Task: estimate the PBEsol result for RbTaF6 (rubidium tantalum fluoride) (Fm-3m, #225).
Answer: theoretical lowest direct band-gap energy E_dir 6.536 eV

Task: estimate the r2SCAN result for BeAg2SnSe4 (I-42m).
Answer: theoretical lowest direct band-gap energy E_dir 0.175 eV

Task: estimate the PBE0-1/3 result for VRhGe (vanadium rhodium germanide) (F-43m, #216).
Answer: theoretical lowest direct band-gap energy E_dir 2.926 eV

Q: What does HISS give for Mg6S5Se (C2/m)?
A: The theoretical lowest direct band-gap energy E_dir is 4.196 eV.

Task: estimate the r2SCAN result for PbSnSe2 (lead tin selenide) (Pmmn, #59) (remark: doubtful: the gap is so narrow that the bands may be crossed or inverted).
Answer: theoretical lowest direct band-gap energy E_dir 0.041 eV

Task: estimate the DD-RSH-CAM result for NaScAg2Cl6 (sodium scandium silver chloride) (R3, #146) (+1.5% biaxial strain in the (0001) plane).
Answer: theoretical lowest direct band-gap energy E_dir 6.312 eV

Task: estimate the HISS+SOC result for In3AlAs3Sb (R3m, #160) (remark: doubtful: the gap is so narrow that the bands may be crossed or inverted).
Answer: theoretical lowest direct band-gap energy E_dir 0.047 eV

Q: What does HSE06 give for Cd2Zn3S3Se2 (R3m)?
A: The theoretical lowest direct band-gap energy E_dir is 1.813 eV.

Q: What does LDA give for CaCdSn3O8 (Cm)?
A: The theoretical lowest direct band-gap energy E_dir is 2.028 eV.

Task: estimate the DSH result for C4O6 (P21/c, #14).
Answer: theoretical lowest direct band-gap energy E_dir 7.117 eV

Task: estimate the BEEF-vdW result for Li2ClBr (R-3m).
Answer: theoretical lowest direct band-gap energy E_dir 5.230 eV

Q: What does DD-r²SCANH give for ZnO (zinc oxide) (+4.5% shear strain between [1-100] and [11-20])?
A: The theoretical lowest direct band-gap energy E_dir is 3.217 eV.
In experiments on unstrained ZnO (P63mc), the band gap is 3.37 eV (powder, 10 K, photoluminescence).

Q: What does mBJ give for Na2AgCuTe2 (sodium silver copper telluride) (P-6m2, #187)?
A: The theoretical lowest direct band-gap energy E_dir is 1.330 eV.

Q: What does LAK give for Rb2AgRhH6 (P-3m1)?
A: The theoretical lowest direct band-gap energy E_dir is 2.648 eV.

Q: What does PBE0 give for M-YTaO4 (C2/c, #15) (+2% uniaxial strain along [100])?
A: The theoretical lowest direct band-gap energy E_dir is 6.727 eV, the energy difference ΔE with respect to the unstrained lattice is 2.998 meV/atom and the uniaxial stress (tension positive) is 3.732 GPa.
In experiments on unstrained YTaO4 (C2/c), the optical gap is 5.0 eV (single crystal, absorption edge from Tauc plots of polarized transmittance).

Task: estimate the DD-PBE0 result for ScBiSbInO6 (R3, #146) (at 2 GPa).
Answer: theoretical lowest direct band-gap energy E_dir 4.568 eV

Q: What does DSH give for brownmillerite Sr2In2O5 (Ima2, #46)?
A: The theoretical lowest direct band-gap energy E_dir is 3.603 eV.

Q: What does LDA give for Rb2ZrClI3Br2 (Cm)?
A: The theoretical lowest direct band-gap energy E_dir is 1.742 eV.

Q: What does r2SCAN give for Pb3HgSnS5 (R3m)?
A: The theoretical lowest direct band-gap energy E_dir is 0.564 eV.

Task: estimate the PBEsol result for ordered Mg0.25Hg0.75S (P3m1, #156) (+4.5% shear strain between [1-100] and [0001]) (remark: doubtful: the gap is so narrow that the bands may be crossed or inverted).
Answer: theoretical lowest direct band-gap energy E_dir 0.084 eV

Task: estimate the PBEsol result for AuBC4N4 (P-43m, #215).
Answer: theoretical lowest direct band-gap energy E_dir 3.825 eV

Q: What does HSE06 give for Sr2HgO2Cl2 (C2/m, #12)?
A: The theoretical lowest direct band-gap energy E_dir is 5.368 eV.

Q: What does r2SCAN give for Zn3SSe2 (I-4m2) (+0.8% biaxial strain in the (001) plane)?
A: The theoretical lowest direct band-gap energy E_dir is 2.063 eV.

Q: What does HSE06 give for SrSiO3 (Pm-3m, #221) (+3% uniaxial strain along [110])?
A: The theoretical lowest direct band-gap energy E_dir is 4.911 eV.